Calculated properties

## ordered In$_{0.125}$Ga$_{0.5}$Al$_{0.375}$N [Cm], V$_\text{N}^{0}$ center (site 2 of 8), simulation box of 32 atoms
HSE06 results
calculated widest gap near the Fermi level: 1.865 eV
calculated gap between filled and empty levels: 0.495 eV
net spin moment of the cell: 1 μB
largest spin moment on one atom: 0.059 μB

## MnBr2 [P63mc]
LDA results
calculated widest gap near the Fermi level: 1.108 eV
calculated gap between filled and empty levels: 1.108 eV
measured: MnBr2 (P-3m1): band gap = 4.4 eV (film, 1 layer, 1.7 K, scanning tunnelling spectroscopy)

## NiTe$_{2}$V$_{2}$O$_{10}$ [P$\bar{1}$]
r2SCANh results
calculated widest gap near the Fermi level: 2.226 eV
calculated gap between filled and empty levels: 2.226 eV
largest spin moment on one atom: 1.680 μB

## Cu$_{2}$MnSiS$_{4}$ [I$\bar{4}$2m], Cu$_\text{Si}^{0}$ center, simulation box of 32 atoms
HSE06 results
calculated widest gap near the Fermi level: 1.466 eV
calculated gap between filled and empty levels: 0.000 eV
net spin moment of the cell: 17 μB
largest spin moment on one atom: 4.433 μB

## Mg$_{3}$Nb$_{6}$O$_{11}$ [P$\bar{3}$m1], Cr$_\text{Mg}$ center (6-fold site), 1 out of 6
DD-RSH-CAM results
calculated widest gap near the Fermi level: 0.678 eV
calculated gap between filled and empty levels: 0.000 eV
largest spin moment on one atom: 2.911 μB

## BeLa$_{3}$CrS$_{7}$ [P6$_{3}$], V$_\text{S}^{0}$ center (site 3 of 3), simulation box of 24 atoms
DD-r2SCANH results
remark: not the ground state
calculated widest gap near the Fermi level: 1.666 eV
calculated gap between filled and empty levels: 1.666 eV
net spin moment of the cell: 8 μB
largest spin moment on one atom: 3.710 μB

## SrCaZn$_{2}$As$_{3}$ [P$\bar{1}$], V$_\text{As}^{0}$ center (7-fold site), simulation box of 28 atoms
HSE06 results
calculated widest gap near the Fermi level: 0.564 eV
calculated gap between filled and empty levels: 0.000 eV

## CaF2 [Fm-3m], Bi substituting for Ca, 1 in 16
PBEsol+D3(BJ) results
calculated widest gap near the Fermi level: 5.506 eV
calculated gap between filled and empty levels: 0.000 eV
measured: undoped CaF2 (Fm-3m): band gap = 12.6 eV

## Al7P2AsSb4 [R3m], Sn substituting for Al (site 3 of 7), 1 in 28
HSE06 results
remark: doubtful
calculated widest gap near the Fermi level: 0.909 eV

## chalcopyrite AgAlSe$_{2}$ [I$\bar{4}$2d], Na$_\text{Ag}$ center, 1 out of 10
r2SCAN results
calculated widest gap near the Fermi level: 1.872 eV
calculated gap between filled and empty levels: 1.872 eV
measured: undoped AgAlSe2 (chalcopyrite, I-42d): band gap = 2.55 eV

## Mg7ZnO8 [Pmmm], neutral Mg vacancy (site 3 of 4), 32-atom cell
PBEsol results
calculated widest gap near the Fermi level: 3.714 eV
calculated gap between filled and empty levels: 0.000 eV

## Sn2Ge3SiN8 [Imm2]
PBEsol results
calculated widest gap near the Fermi level: 0.970 eV
calculated gap between filled and empty levels: 0.970 eV